As2In4NP (space group P-4m2) was studied in MACE-MPA-0 (machine-learned potential), where its formation energy equals -0.07 eV atom⁻¹.
C2H12F6N6Ti (space group C2/m) (+2.4% biaxial strain in the (001) plane) was studied in rVV10, where its computed lowest direct band-gap energy E_dir equals 2.722 eV.
Within r2SCANh, Ag2AlCl6Na (space group Fm-3m) is found to have a computed Eg of 2.92 eV.
Within r²SCAN, Cu2NiSn (space group R3m) (at 2.5 GPa) is found to have a volume of 13.3 A^3/atom. When Cu2NiSn (Fm-3m) at ambient pressure is measured, the volume is 13.26 Å³/atom (diffraction).